DFT results

rev-vdW-DF2 gives AlBP₂ in Pmn2₁ a mean atomic volume of 15.8 Å3/atom.
PBEsol predicts that Mg₃Hf₃Cu₃ZnIn₂ in Imm2 has a mean atomic volume of 17.5 Å3/atom.
HSE06 predicts that silver oxide (AgO) in P4₂/mmc has a mean atomic volume of 14.6 Å3/atom. As measured, AgO (C2/c) has a volume of 13.33 Å³/atom (diffraction).
LDA gives Cu₂CdSnSe₂S₂ in Fmm2 a mean atomic volume of 21.6 Å3/atom.
PBEsol gives cadmium mercury zinc sulfide (CdHg₄Zn₃S₈) in P3m1 a mean atomic volume of 22.9 Å3/atom.
N12 gives Pd₂CuSn₄ intermetallic in R-3m a mean atomic volume of 20.5 Å3/atom.
r2SCAN predicts that Mg2HgZn3S6 in P3m1 has a mean atomic volume of 21.6 Å3/atom.
MACE-MPA-0+D3(BJ) (machine-learned potential) gives AlAsSiSe in P3m1 a mean atomic volume of 23.8 Å3/atom.
GFN1-xTB (tight binding) predicts that GeSiC₂ in R3m has a mean atomic volume of 12.2 Å3/atom.
PET-OMat-S (machine-learned potential) gives Ag₂CuIn intermetallic in Imm2 (remark: doubtful) a mean atomic volume of 17.4 Å3/atom.
PET-MAD-S 1.6+D3(BJ) (machine-learned potential) gives hafnium ruthenium iodide (HfRuI₆) in P-31m ((0001) biaxial strain, ε = -0.75%) a mean atomic volume of 34.3 Å3/atom.
r2SCAN predicts that Cd₃Mg₂SeTe₄ in I-4m2 has a mean atomic volume of 33.0 Å3/atom.
optPBE-vdW gives BaAuIn3 in I4mm (+2% biaxial strain in the (110) plane) a mean atomic volume of 29.8 Å3/atom.
HSE06+D3(BJ) gives C₆Br₄O₆Ru₂ in C2/m a mean atomic volume of 19.5 Å3/atom.
HSE06 gives Sc₂TiPt₃ intermetallic in Immm a mean atomic volume of 17.5 Å3/atom.
PET-MAD-S 1.6 (machine-learned potential) predicts that MgHfRuAu intermetallic in F-43m has a mean atomic volume of 16.9 Å3/atom.
r2SCAN gives HfNbZnIn in P4mm a mean atomic volume of 18.5 Å3/atom.
PET-OMAD-S (machine-learned potential) predicts that Ti₂TaAl₃ intermetallic in P-3m1 has a mean atomic volume of 16.0 Å3/atom.
r2SCAN+rVV10 gives Hf₂S₂SeTe in P3m1 a mean atomic volume of 25.0 Å3/atom.
r2SCAN predicts that NiPt₃Au₄ intermetallic in R-3m has a mean atomic volume of 15.9 Å3/atom.
SevenNet-0 (machine-learned potential) gives Nb₂V₂CN₃ in P2/m a mean atomic volume of 10.0 Å3/atom.
PBEsol predicts that ilmenite-type CaPbO3 in R-3 has a mean atomic volume of 14.4 Å3/atom.
HSE06 gives cobalt zinc germanide (Co₂Zn₂Ge) in P-3m1 a mean atomic volume of 13.3 Å3/atom.
AM05 gives silver oxide (Ag₃O) in P-31m a mean atomic volume of 14.8 Å3/atom. Experimentally, it has a volume of 15.16 Å³/atom (diffraction).
r2SCAN+SOC predicts that RbSnH2 in C2 has a mean atomic volume of 29.3 Å3/atom.
SCAN predicts that yttrium silver sulfide (YAgS₂) in P3m1 has a mean atomic volume of 23.2 Å3/atom.
EAM (force field) predicts that B2 CoFe in Pm-3m has a mean atomic volume of 11.4 Å3/atom. Experiment gives CoFe (Pm-3m) a volume of 11.66 Å³/atom (diffraction).
r2SCAN predicts that Ga₃Al₂AsSb₄ in Imm2 has a mean atomic volume of 27.8 Å3/atom.
PET-OMat-S (machine-learned potential) gives Nowotny–Juza LiMgAs a mean atomic volume of 19.9 Å3/atom.
PBEsol gives TiRh₅ intermetallic in Cmmm (at 5 GPa) a mean atomic volume of 13.4 Å3/atom.
PBEsol predicts that Y₃CuPd₂In₃ intermetallic in P-6 has a mean atomic volume of 20.9 Å3/atom.
r2SCAN gives monoclinic Ba₂BiTaO₆ ((100) biaxial strain, ε = +2%) a mean atomic volume of 16.2 Å3/atom.